Computed values

the cobalt aluminum oxide CoAlO3 (space group R-3, rhombohedral) (temperature: 300) was studied in Boltzmann equation in the hybrid HSE06, where its HSE06-BTE ⟨κl⟩ at 300 K equals 44.12 W/m·K, its HSE06 lattice thermal conductivity along the least conductive direction at 300 K equals 42.9 W/m·K, its highest-to-lowest directional ratio of lattice thermal conductivity κl at 300 K obtained by solving the BTE with HSE06 equals 1.04, its mode-averaged relative phonon linewidth ⟨Γ/ω⟩ (HSE06 + BTE, 300 K) equals 0.48 % and its wave-like tunneling fraction of κL at 300 K from the Boltzmann transport equation with HSE06 equals 0.53 %.
the lanthanum iron iridium antimonide LaFe3IrSb12 (space group R-3, rhombohedral) was studied in r²SCAN, where its shear modulus equals 71 GPa and its E-modulus equals 172 GPa.
Within r²SCAN, BCuS6Si2 (space group I-42d, tetragonal) is found to have a density ρ of 2.95 g/cm^3, a decomposition energy ΔEd (compound minus competing phases) of 34 meV atom⁻¹ and an E_coh per atom of 4.32 eV/atom.
Within r2SCAN+rVV10, a (2 1 0)-oriented surface of schafarzikite-type zinc antimonite is found to have a surface energy σ of 0.60 J/m2.
Within r²SCAN, MgBe2S3 (space group Cmc21) (temperature: 300) is found to have a largest eigenvalue of κ_lat (r2SCAN, phonon BTE, T = 300 K) of 26.42 W/m·K, a r2SCAN-BTE orientationally averaged lattice thermal conductivity at 300 K in the isotopically pure limit of 26.07 W/m·K, a four-phonon contribution to the total scattering rate of heat-carrying phonons at 300 K (BTE, r2SCAN) of 5.4 %, a cutoff MFP giving half of the total lattice thermal conductivity at 300 K by the BTE with the r2SCAN meta-GGA of 187.5 nm, a phononic thermal conductivity κph parallel to the crystallographic a axis at 300 K from the BTE at the r2SCAN level of 23.44 W/m·K and a lattice contribution to the thermal conductivity along b at 300 K (Boltzmann transport, r2SCAN meta-GGA) of 26.25 W/m·K.
Hg3In6P5S4 (space group I-4m2, tetragonal) was studied in PBEsol, where its magnetic moment equals 0.00 μ_B/atom.
Within r2SCAN+rVV10, MgCdSe4 (space group P21/c) is found to have a volume of 23.3 A^3/atom.
Within HSE06, Hg4As3P5 (space group P1) is found to have a computed direct band gap of 1.38 eV.
WMo2Tc3Al (space group P42/mmc) was studied in r²SCAN, where its bulk modulus B equals 273 GPa.
Mg4STe3 (space group P3m1, trigonal) was studied in r2SCAN+rVV10, where its ΔHf equals -1.14 eV/atom.
Within r²SCAN, a (01-12)-oriented surface of LiBO2 (lithium metaborate) (space group R-3c, rhombohedral) is found to have a surface energy σ of 0.09 J/m2.
The (101) surface of La2Pd3Si5 (space group Ibam) was studied in r²SCAN, where its surface energy σ equals 1.17 J/m2.
Within r²SCAN, the lithium gold tantalum telluride Li2AuTaTe4 (space group C2/m, monoclinic) is found to have a maximum on-site magnetic moment of 0.79 Bohr magnetons, a saturation magnetisation μ_0M_s of 0.00 T and a Fermi-level spin polarization magnitude of 0.00 %.
Within HSE06, the copper beryllium aluminum telluride CuBe2AlTe4 (space group I-4, tetragonal) (temperature: 300) is found to have a κL along the highest-κL direction (BTE, HSE06, 300 K) of 18.14 W/m·K, an average lattice thermal conductivity without isotope scattering at 300 K from the Boltzmann transport equation using HSE06 of 18.71 W/m·K, a 4ph share of the total scattering rate of heat-carrying phonons at 300 K (HSE06 phonon BTE) of 9.7 %, a phonon mean-free-path at a normalised accumulated thermal conductivity of 0.5 at 300 K (Peierls–Boltzmann equation, HSE06) of 237.1 nm, an a-axis lattice thermal conductivity at 300 K (BTE, HSE06) of 18.14 W/m·K and a lattice thermal conductivity along the b axis at 300 K from the Boltzmann transport equation with HSE06 of 18.14 W/m·K.
Within anisotropic Eliashberg theory in PBEsol, Ti2V3C5 (space group R-3m) is found to have a superconducting critical temperature Tc (anisotropic Migdal–Eliashberg) of 13.2 K.
Within r²SCAN, K2Mg2Zn15 intermetallic (space group R-3m, rhombohedral) is found to have a shear modulus of 30 GPa and an E-modulus of 77 GPa.
Within r²SCAN, the potassium sodium iron fluoride K2NaFeF6 (space group Fm-3m, cubic) is found to have a magnetic moment of 0.00 μ_B/atom.
popovite (As2Cu5O10) was studied in r2SCAN+U, where its volume equals 11.6 A^3/atom.
SiSe2 (silicon diselenide) (space group I-42d, tetragonal) was studied in r2SCAN+rVV10, where its ΔHf equals -0.50 eV/atom. Measurements on SiSe2 (Ibam) find a formation enthalpy of -180 kJ/mol (298 K, thermochemical tables).
Within r2SCAN+D4, the silver bismuth telluride AgBiTe3 (space group R-3m, rhombohedral) is found to have a density ρ of 7.87 g/cm^3, a decomposition energy ΔEd (compound minus competing phases) of 71 meV atom⁻¹ and a density of states at the Fermi level of 0.33 per eV per atom.
Within r²SCAN, a (0001)-oriented surface of BaHgSn intermetallic (space group P6_3/mmc, hexagonal) is found to have an electron work function of 1.46 eV.
Within HSE06, AgBO4Zn2 (space group Pbca, orthorhombic) is found to have a computed energy band gap of 2.07 eV.
Within r2SCAN+U, NiAu3O6 (space group C2/c) is found to have a bulk modulus B of 55 GPa.
ZrCu intermetallic (space group P4/nmm, tetragonal) was studied in r2SCAN, Reuss's bound at 300 K, where its bulk modulus (Reuss bound) at 300 K calculated with r²SCAN equals 117.4 GPa. When ZrCu (amorphous) is measured, the bulk modulus is 101.2 GPa.